First-principles data

| compound | space group | case | method | remark | result | observed |
|---|---|---|---|---|---|---|
| Nb3Pt3Ge2Si | P-62m | - | PET-OMat-S (machine-learned potential) | - | lowest optical phonon at the zone centre (negative if imaginary) 73.89 cm⁻¹ | - |
| Cu3GeS4 | Pmn2_1 | - | MACE-MPA-0 (machine-learned potential) | - | shear modulus (Hill average) 27.13 GPa; Young's modulus (Hill average) 71.78 GPa; Poisson's ratio (Hill average) 0.323; longitudinal speed of sound in a polycrystal 4.860 km/s; transverse speed of sound in a polycrystal 2.485 km/s; elastic Debye temperature 313.4 K | - |
| HfNb2N | P4/nmm | - | RPA@r²SCAN | doubtful: it includes the strain energy of another functional's geometry | energy of formation -0.83 eV/atom | - |
| rhombohedral KNbO3 | R3m | -3% biaxial strain in the (11-20) plane | DFT-LDA | - | mean electron mass 0.40 m_e | - |
| BaCaO2 | P4/mmm | - | r2SCAN meta-GGA | - | volume 18.0 Å³/atom | - |
| Ca4TiN4 | P-1 | -3% uniaxial strain along [001] | HSE06 hybrid DFT | - | calculated band gap 2.54 eV | - |
| La2YIn3S6 | C2/m | - | GGA-PBEsol | - | mean electron mass 0.74 m_e | - |
| InHO | P-1 | - | DFT-LDA | doubtful: it relaxed to a cell whose proportions differ from the given one's by over 8% | volume 13.7 Å³/atom | - |
| Ti2CoAl5 | C2/m | - | PET-OMat-S (machine-learned potential) | - | volume 15.3 Å³/atom | - |
| bismuth-I | - | -1% biaxial strain in the (10-10) plane | r²SCAN+D3(BJ) | - | density of states within about 0.2 eV of the Fermi level 0.071 states/eV per atom | - |
| Ca4HfPtO8 | P2/m | - | GGA-PBEsol | - | calculated smallest direct gap 1.440 eV | - |
| VPt4Si5 | P3m1 | +0.8% biaxial strain in the (0001) plane | SCAN+rVV10 | - | density of states within about 0.2 eV of the Fermi level 0.317 states/eV per atom; energy relative to the unstrained cell 1.970 meV/atom; mean in-plane stress, positive in tension 2.729 GPa | - |
| Cu6Sn2BiSb | P-6m2 | - | GGA-PBEsol | - | reflectance at 589 nm 73.39 %; refractive index at 589 nm 2.036; refractive index at 193 nm 0.862; extinction coefficient at 193 nm 2.080 | - |
| KLaSSe | R3m | - | PBEsol+U+SOC | - | mean electron mass 0.64 m_e | - |
| inverse Heusler Mn2CoAl | - | - | DFT-LDA | doubtful | largest spin moment on one atom 2.186 μB | - |
| C16H4Cl4N4 | P-1 | - | r²SCAN+D3(BJ) | - | energy of formation 0.07 eV/atom | - |
| InGaAl5As7 | R3m | - | GFN1-xTB (tight binding) | - | volume 22.5 Å³/atom | - |
| NbTeSe | P-3m1 | - | rVV10 | - | volume 25.4 Å³/atom | - |
| MgCoFe2B | P4/mmm | - | PET-OMat-S (machine-learned potential) | - | volume 11.7 Å³/atom | - |
| BePb3S4 | I-42m | - | PET-OMAD-S (machine-learned potential) | - | lowest optical phonon at the zone centre (negative if imaginary) -50.96 cm⁻¹ | - |
| Ir2NiSn | P4/mmm | - | r2SCAN meta-GGA | - | density of states within about 0.2 eV of the Fermi level 0.785 states/eV per atom; mean Fermi velocity 3.394 10⁵ m/s | - |
| Ta2Cr2AlC3 | P6_3/mmc | - | PBEsol+DMFT | - | largest lasting moment of a d shell in the paramagnet 0.591 μB; largest instantaneous moment of a d shell 2.014 μB; mass enhancement of the quasiparticles 1.555 | - |
| CaP2GeO6 | R-3 | on the lattice of CaB2GeO6 | MN12-SX | doubtful: the cells may be in different spin or electronic states, so their differences needn't come from the stated change | calculated band gap 4.31 eV | - |
| Ni3ZnAl2 | P4/mmm | - | r2SCAN meta-GGA | - | energy of formation -0.55 eV/atom | - |
| Sc5Bi4S | I4/mmm | - | r2SCAN meta-GGA | - | volume 25.4 Å³/atom | - |
| NaP3O8 | C2/m | - | MACE-MPA-0 (machine-learned potential) | - | lowest optical phonon at the zone centre (negative if imaginary) -50.52 cm⁻¹ | - |
| HgMg2ZnTe4 | Pmm2 | - | GGA-PBEsol | - | bulk modulus 41 GPa | - |
| ordered Co3Si0.5Ge1.5 | Cm | - | OFR2 | doubtful: the average over energy may be far from the value at the Fermi level itself, and can even change the other way | density of states within about 0.2 eV of the Fermi level 0.422 states/eV per atom | - |
| Cu6BiSbSe8 | Amm2 | +2.4% biaxial strain in the (001) plane | PET-MAD-S 1.6 (machine-learned potential) | - | energy relative to the unstrained cell 3.505 meV/atom; mean in-plane stress, positive in tension 0.988 GPa | - |
| Sc2TaNbO8 | Pnc2 | at 16 GPa | MACE-MPA-0 (machine-learned potential) | - | volume 11.0 Å³/atom | - |
| Mg2ZrTiO6 | P4/mmm | - | SevenNet-0 (machine-learned potential) | - | energy of formation -2.47 eV/atom | - |
| germanium monosulfide (GeS) | P2_1/m | - | DFT-LDA | doubtful: it relaxed to a cell whose proportions differ from the given one's by over 8% | volume 18.6 Å³/atom | GeS (Pnma): volume 20.54 Å³/atom (diffraction) |